Al$_2$GaN$_3$ [No. 156], point defect Cd$_{\mathrm{Ga}}$, 1 in 4; DFT-PBEsol (remark: doubtful); total spin moment per cell: 0.997 Bohr magnetons
SnSi$_3$CGe$_3$ [No. 38]; DFT-PBEsol; enthalpy of formation: 0.21 eV/atom
WVS4, two-dimensional structure; PET-OMat-S (machine-learned potential); enthalpy of formation: -0.87 eV/atom
VSe2 [P-3m1], sheet, 2 layers; PBE+D3(BJ) (remark: not the ground state); work function φ: 4.99 eV; vs lab value: VSe2 (P-3m1): work function = 5 eV (film, 1 layer, 300 K, synchrotron photoemission)
ordered Ge$_{0.5}$Si$_{0.5}$O$_2$ [No. 7], (0 1 0)-oriented surface, 21.2 Å film; HSE06@PBE; computed VBM–CBM gap: 4.89 eV
Na2TaNbO6 [R-3]; DFT-PBEsol; mean atomic volume: 11.9 Å³ per atom
α-Pt$_2$Si; DFT-PBEsol; enthalpy of formation: -0.75 eV/atom; vs lab value: formation enthalpy = -190 kJ/mol, or -0.64 eV/atom (298.15 K, calorimetry)
Ge$_2$BiSbTe$_5$ [No. 160], neutral point defect F$_{\mathrm{i}}$, 36-atom cell, from the pure elements; rVV10; defect formation energy: -2.09 eV
MnSe, (001) film, about 8 Å thick, with Ni for the outermost Mn; DFT-PBEsol; near-Fermi-level density of states (DOS, window half-width ≈ 0.2 eV): 0.734 states/eV per atom; spin polarization around the Fermi energy: 0.25 %; largest local magnetic moment (spin contribution): 3.572 Bohr magnetons
MgAg2 [Immm], (001) surface, 8.8 Å film; DFT-PBE; near-Fermi-level density of states (DOS, window half-width ≈ 0.2 eV): 0.295 states/eV per atom
BiInNi$_3$ [No. 187]; DFT-PBE; near-Fermi-level density of states (DOS, window half-width ≈ 0.4 eV): 0.696 states/eV per atom
MnP-type PtSi, (0 1 0)-oriented surface, 3.6 Å film; DFT-PBE; work function φ: 5.01 eV; vs lab value: PtSi (Pnma): work function = 4.97 eV
In$_3$PAsSb [No. 44], (1 0 0)-oriented surface, 8.9 Å film; vdW-DF-cx (remark: doubtful: it includes the strain energy of another functional's geometry); specific surface energy: 0.59 J/m2
ZnSiN$_2$ [No. 156]; HSE06@PBE; computed widest band gap in the vicinity of the Fermi level: 2.088 eV; computed energy gap between occupied and unoccupied states: 2.088 eV
hexagonal WN [No. 187], point defect C$_{\mathrm{N}}$, 1 in 18; DFT-r2SCAN; near-Fermi-level density of states (DOS, window half-width ≈ 0.4 eV): 0.480 states/eV per atom
3R-In$_2$ZnS$_4$, 2D sheet, 2 layers; PBE+D3(BJ); cleavage energy: 0.67 J/m2
Li2Mo6P3Cl3 [Pm], neutral Cl-on-Mo antisite (site 2 of 6), 28-atom cell; PBE+D3(BJ); average outward relaxation of the first-neighbor shell around the defect: 0.054 angstrom; maximum atomic displacement in the host lattice: 0.508 angstrom
ordered Hf$_{0.25}$Zr$_{0.25}$Ti$_{0.5}$GeSi [No. 5]; DFT-r2SCAN; near-Fermi-level density of states (DOS, window half-width ≈ 0.4 eV): 0.326 states/eV per atom; mixing enthalpy with respect to C2 HfTiGe$_2$Si$_2$ and C2 ZrTiGe$_2$Si$_2$: 0.077 meV/atom
ordered SrHf$_{0.5}$Zr$_{0.5}$S$_3$ [No. 87]; MACE-MPA-0 (machine-learned potential); mean atomic volume: 24.0 Å³ per atom
orthorhombic ZnGeN$_2$, (0 1 0)-oriented surface, 13.0 Å film; DFT-PBEsol (remark: doubtful: it includes the strain energy of another functional's geometry); specific surface energy: 1.77 J/m2
LiF, (001) film, about 10 Å thick, with Ag for the outermost Li; MS2 (remark: doubtful: the gap is so narrow that the bands may be crossed or inverted); computed VBM–CBM gap: 0.08 eV
GaSe [No. 12], 2D sheet, 1 layer; r2SCAN+D3(BJ); electron band mass: 0.27 m₀
ordered Zn$_{0.25}$Cd$_{0.75}$Se [No. 215], neutral point defect V$_{\mathrm{Se}}$, 32-atom cell, from the pure elements; revPBE (remark: doubtful: it includes the strain energy of another functional's geometry); defect formation energy: 1.89 eV
ordered MgS$_{0.75}$Te$_{0.125}$Se$_{0.125}$ [No. 6]; MACE-MPA-0 (machine-learned potential); enthalpy of formation: -1.32 eV/atom
WNbS$_4$ [No. 187], point defect Ta$_{\mathrm{Nb}}$, 11.1% Ta; GFN1-xTB (tight binding); near-Fermi-level density of states (DOS, window half-width ≈ 0.4 eV): 0.477 states/eV per atom
Ag$_2$LiBr$_3$ [No. 65]; DFT-PBEsol; a: 5.633 angstrom; b-axis length: 16.92 angstrom; c-axis length: 5.635 angstrom; ρ: 5.720 g/cm3; mean nearest-neighbour distance: 2.793 angstrom; smallest interatomic separation: 2.759 angstrom
MgLaGa [P31m], neutral Ga vacancy (next to 6 La and 3 Mg), 27-atom cell, from the pure elements; DFT-PBEsol; defect formation energy: 2.31 eV
MoTaS$_4$ [No. 187], neutral point defect S$_{\mathrm{Mo}}$, 24-atom cell, from the pure elements; PBE+D3(BJ); defect formation energy: 5.42 eV
BiSbI$_6$ [No. 146]; PBE+D3 (remark: doubtful: it includes the strain energy of another functional's geometry); enthalpy of formation: -0.83 eV/atom
fluorite CdF2 [Fm-3m], (111) surface, 15.8 Å film; HSE06@PBE; computed minimum direct band gap: 5.328 eV; vs lab value: bulk CdF2 (Fm-3m): smallest direct gap = 8.7 eV
Co$_3$IrPd [No. 10]; SevenNet-0 (machine-learned potential); polycrystalline shear modulus in the Voigt-Reuss-Hill approximation: 67.01 GPa; modulus of elasticity (Hill average): 180.4 GPa; Γ-point frequency of the computational cell's topmost phonon branch: 272.3 1/cm; mixing enthalpy with respect to R$\bar{3}$m Ir$_2$Co$_3$ and R$\bar{3}$m Pd$_2$Co$_3$: 26.02 meV/atom
ordered Hf$_{0.25}$Zr$_{0.5}$Ti$_{0.25}$O$_2$ [No. 82], neutral point defect V$_{\mathrm{O}}$ (4-fold site), 24-atom cell, from the pure elements; DFT-PBE; defect formation energy: 5.52 eV